First-principles data

With DFT-PBEsol, we obtain for NbMo (space group Pm3̄m) a polycrystalline longitudinal elastic wave velocity vl of 6.031 km s⁻¹, a vt (polycrystal) of 3.039 km s⁻¹ and an elastic Debye temperature θD of 400.4 K. Experiment gives Nb0.5Mo0.5 (alloy, bcc, Im-3m) a Debye temperature of 380 K (calorimetric).

With GW (G0W0 from LDA), we obtain for MoSSe (space group P6₃mc) (remark: doubtful) a calculated minimum direct band gap of 1.964 eV.

With DFT-PBEsol, we obtain for BaAu5 (space group P6/mmm) (+4.5% uniaxial strain along [1-100]) (remark: doubtful: the k-mesh, or the interpolation on it, may be too coarse) a near-Fermi-level density of states (DOS, window half-width ≈ 0.2 eV) of 0.432 states/eV per atom.

With PBEsol0, we obtain for ordered Mg₀.₇₅Zn₀.₂₅O (space group Pm3̄m) a calculated E_gap of 4.83 eV.

Calculations on L10 AuAg (space group P4/mmm) with DFT-PBE (remark: without LO-TO splitting) yield a highest-frequency Γ mode without LO–TO splitting of 146 cm^-1.

Calculations on Cs₅RbBr₆ (space group P2/m) (ε_[100] = -1.6%, uniaxial) with PW91 yield a cell volume per atom of 40.0 Å3/atom.

With MACE-MPA-0 (machine-learned potential), we obtain for a free-standing 2D crystal of HfMoS₄ (strained +2.25% along both in-plane axes) a strain-induced change in total energy of 12.53 meV per atom and a mean normal membrane stress (tension positive) of 2.649 N/m.

With DFT-PBE, we obtain for ordered In₀.₅Ga₀.₅As (space group R3̄m) (constrained to the InGaP₂ lattice) a near-Fermi-level density of states (DOS, window half-width ≈ 0.2 eV) of 0.501 states/eV per atom and a Fermi-surface average of vF of 8.108 10⁵ m/s.

With DFT-PBEsol, we obtain for KNi2In9 (space group P6/mmm) (+1% biaxial strain in the (11-20) plane) a cell volume per atom of 23.8 Å3/atom. Experimentally, unstrained KNi2In9 (P6/mmm) has a volume of 23.64 Å³/atom (293 K, diffraction).

Calculations on rutile iron(II) fluoride (ε_[001] = -0.5%, uniaxial) with SevenNet-0 (machine-learned potential) yield a cell volume per atom of 12.8 Å3/atom. In the lab, unstrained FeF2 (P42/mnm) shows a volume of 12.17 Å³/atom (diffraction).

Calculations on ZrSiC₂ (space group P3m1) with PBE0@PBE yield a calculated minimum direct band gap of 2.603 eV.

Calculations on Ti3MoSi3Ge (space group Pm) (-1.5% biaxial strain in the (001) plane) with PET-MAD-S 1.6 (machine-learned potential) yield a strain-induced change in total energy of 5.542 meV per atom and an average in-plane normal stress (+ tensile, − compressive) of -4.041 GPa.

With DFT-PBE, we obtain for β-silicon nitride (ε_[0001] = +0.75%, uniaxial) a lowest Γ-point phonon frequency excluding acoustic modes (imaginary reported as negative) of 175.3 cm^-1.

Calculations on Mn3FeNi4 (space group P4/mmm) (-1% biaxial strain in the (001) plane) with DFT-PBEsol yield a cell volume per atom of 11.5 Å3/atom.

Calculations on WSSe (space group P6̄m2) (biaxially strained by -0.8% in the (0001) plane) with HSE06@PBE yield a calculated E_gap of 0.99 eV. Measurements on WSSe (P3m1) find an optical gap of 1.89 eV (film, 1 layer, 4 K, reflectance contrast and photoluminescence).

Calculations on Zn₂SbBr (space group R3m) (constrained to the Zn₂AsBr lattice) with PBE+D3(BJ) yield an avg. NN distance rNN of 2.501 Å and an average nearest-neighbor distance at the 4-coordinate Sb site of 2.457 Å.